First-principles data

compound	symmetry	case	observed	theory	result
ceria (CeO2)	Fm-3m	(111) surface, 9.3 Å thick layer	bulk CeO2 (fluorite, Fm-3m): band gap 3.23 eV (diffuse reflectance)	optB88-vdW	calculated bandgap energy 1.16 eV
trigonal GeSi3C3Sn	P3m1	P on the Si site (site 2 of 6), with 5.56% phosphorus	-	DFT-HSE06	electronic DOS in a window of about ±0.4 eV centered on the Fermi energy 0.083 states/eV per atom
monoclinic Sn4GeS5Se5	Cm	-	-	r2SCAN+rVV10	volume 24.0 Å3/atom
triclinic La8Ga2Si	P-1	neutral Ga interstitial, supercell size: 33 atoms, reference: pure elements	-	DFT-r2SCAN	defect formation energy -0.82 eV
tetragonal USbS	P4/nmm	(100) surface, 6.0 Å thick layer	-	DFT (LDA)	calculated bandgap energy 0.00 eV
Ge3C	-	(11-20) thin film, ~7 Å thick ({110} of the parent cubic lattice), outermost Ge replaced by Sn	-	DFT-PBEsol	average distance from each atom to its closest neighbor 2.103 angstrom; thickness t measured between outermost atomic centres 7.386 angstrom; d_NN between a substituted site and the rest of the film 2.678 angstrom
tetragonal Ca2Ag3AlSn4	P-4m2	neutral Ag interstitial, supercell size: 30 atoms, reference: pure elements	-	PET-OMat-S (machine-learned potential)	defect formation energy 1.04 eV
orthorhombic WTi3O8	Immm	(010) surface, 9.8 Å thick layer	-	DFT (LDA)	calculated bandgap energy 0.00 eV